DFT results

We ran EAM (force field) on tetragonal AuNi5 [P4/mmm] and found that its elastic constant C44 is 80.62 GPa, its Hill-averaged Poisson ratio is 0.338, its longitudinal acoustic velocity (polycrystalline average) is 4.447 km s⁻¹, its aggregate shear-wave velocity V_S is 2.201 km s⁻¹ and its Θ_D (elastic) is 321.4 K.

We ran PBEsol on AgInSe2 [R-3m] (+0.75% biaxial strain in the (11-20) plane) and found that its atomic volume is 22 A^3/atom. Experimentally, unstrained AgInSe2 (I-42d) has a volume of 27.27 Å³/atom (diffraction).

We ran PBEsol on monoclinic CdLiNaO2 [C2/m] and found that its ΔE_f is -1.4 eV/atom.

We ran MACE-MPA-0 (machine-learned potential) on rhombohedral ordered In0.4Ga0.6P0.6As0.4 [R3m] and found that its G_Hill is 30.24 GPa, its VRH Young's modulus is 78.57 GPa, its elastic constant C11 is 109.9 GPa, its elastic constant C12 is 43.82 GPa, its elastic constant C13 is 37.86 GPa and its elastic constant C33 is 128.8 GPa.